r²SCAN+rVV10 predicts that NaBP2O7 (space group P21/c) (remark: without LO-TO splitting) has an ω_max(Γ) of 1333 cm-1.
a learned potential, quasi-harmonic to first order, on a structure that the potential relaxed and DFT didn't gives the Pd-Cu-Zn-In compound Pd2Cu3Zn4In (space group R-3m) a direction-averaged linear CTE at 300 K (MLIP) of 17.1 ppm/K, a mean linear thermal expansion coefficient from 300 to 1000 K predicted by a machine-learning potential of 17.6 ppm/K, a mean Grüneisen constant at 300 K using a machine-learned force field of 2.30, a MLIP-predicted isochoric thermal pressure coefficient at 300 K of 6.53 MPa/K, an αa(300 K) from a machine-learned interatomic potential of 17.5 ppm/K and an αb (300 K, MLIP) of 17.5 ppm/K.
a calculation of effective masses (r²SCAN on HSE06's structure, without spin-orbit coupling) predicts that dolomite-type SrSn(BO3)2 has a lowest hole effective mass in any crystal direction of 2.89 m0, a highest hole effective mass in any crystal direction of 9.30 m0, a VB1–VB2 splitting at the VBM of 0.34 eV, a minimum energy separation to the next conduction band for states near the CBM of 2.59 eV and a minimum VB1–VB2 splitting over states near the VBM of 0.08 eV.
r²SCAN+rVV10 predicts that SrMgZnP2 (space group P3m1) has a net magnetization of 0.00 μB/atom.
r²SCAN, under hydrostatic pressure gives Rb2NaSbF6 (space group Fm-3m) a bulk modulus B under hydrostatic conditions of 40 GPa.
DFT-r2SCAN gives Ni3PS4 (space group C2) (wavelength: 633, thickness: 200) (remark: only rough, in a semimetal) a median-to-maximum ratio of the plasma frequencies along the three principal axes of 0.88.
an independent-particle absorption spectrum (r²SCAN+rVV10, shifted to HSE06's gap) predicts that CsSiI3 (space group R3m) has a theoretical maximum solar cell efficiency for a film 100 nm thick of 14.7 %, an optical anisotropy Δn (589 nm) of 0.488, an index of refraction n for 589 nm light of 3.00 and a calculated energy of the absorption threshold above the fundamental gap of 0.13 eV.
r²SCAN+rVV10 predicts that LiBeN (space group Pnma) has a net magnetization of 0.00 μB/atom.
DFT-r2SCAN gives Ca3Lu2Hf3O12 (calcium lutetium hafnium oxide) (space group Ia-3d) a formation energy per atom of -3.56 eV atom⁻¹.
r²SCAN+rVV10 gives BaGa2H2 (barium gallium hydride) (space group P-3m1) a calculated density of 5.39 g/cc, an energy above the lowest-energy combination of other phases of -95 meV per atom, an atomisation energy per atom of 3.17 eV atom⁻¹ and a density of states at the Fermi level of 0.04 per eV per atom.
DFT-r2SCAN predicts that the Pd-Cd-Zn compound Pd2CdZn (space group P4/mmm) has a line resistivity at 8 nm linewidth and 300 K (square cross-section, r2SCAN) of 14.5 μΩ cm.
DFT-HSE06 predicts that ThZnSbP (space group P3m1) has an electronic dielectric constant of 13.41, a lowest zone-center optical phonon frequency of 65 cm-1 and a highest optical phonon frequency for q → 0 including the nonanalytic term of 335 cm-1.
the Bethe-Salpeter equation (on r²SCAN's bands) predicts that Ge(OH)F (space group P212121) has a lowest singlet exciton binding energy from the Bethe–Salpeter equation of 0.742 eV, an energy of the first bright exciton relative to the lowest singlet exciton of 0.000 meV, an offset above S1 of the lowest singlet exciton that is not optically dark of 0.000 meV, a total oscillator strength of the first bright excitonic transition of 2.91 per nm³, an oscillator strength of the first bright exciton along its strongest polarization direction of 8.7 per nm³ and an E(S1) − E(T1) of 791.5 meV.
DFT-r2SCAN gives RuPdP6 (ruthenium palladium phosphide) (space group C2/m) a calculated density of 4.96 g/cc, an atomisation energy per atom of 4.31 eV atom⁻¹ and a density of states at the Fermi level of 0.066 per eV per atom.
r²SCAN+rVV10 gives hexagonal Na3Sb (remark: without LO-TO splitting) an ω_max(Γ) of 206 cm-1.
r²SCAN+rVV10 gives K2ZrSnTe5 (potassium zirconium tin telluride) (space group P-1) a mean atomic volume of 35.2 Å³/atom.
r²SCAN+rVV10 gives CsSrAsS4 (space group Pnma) a calculated density of 3.44 g/cc, an energy above the lowest-energy combination of other phases of -49 meV per atom and an atomisation energy per atom of 3.83 eV atom⁻¹.
DFT-r2SCAN gives AgSnF7 (silver tin fluoride) (space group Cm) a calculated density of 4.25 g/cc, an energy above the lowest-energy combination of other phases of 99 meV per atom and an atomisation energy per atom of 3.24 eV atom⁻¹.
r²SCAN, from the Fermi surface predicts that LiMgHfH5 (space group P3m1) has an average Drude plasma frequency of 3.63 eV.
DFT-PBEsol predicts that the Ni-In compound Ni2In3 (space group P-3m1) has a mean atomic volume of 17.3 Å³/atom. Measurements on Ni2In3 (P-3m1) find a volume of 17.65 Å³/atom (diffraction).
DFT-r2SCAN gives Tl4Al3Ge3O12Br (space group P-43n) a calculated energy gap of 3.88 eV.
r²SCAN+rVV10 gives GeP2 (space group Pmc21) an electron DOS mass of 1.15 m0, an electron effective mass in the lightest direction of 0.13 m0, a heaviest principal electron mass of 3.96 m0, an energy separation to the next conduction band at the CBM of 0.29 eV, a hole density-of-states effective mass of 2.27 m0 and a lowest hole effective mass in any crystal direction of 0.43 m0.
DFT-r2SCAN gives Ba5Cu42P10 (barium copper phosphide) (space group P4/mmm) a mean atomic volume of 15.1 Å³/atom.
DFT-r2SCAN predicts that Nb4ZnGaC2 (niobium zinc gallium carbide) (space group P-6m2) has a mean atomic volume of 14.5 Å³/atom.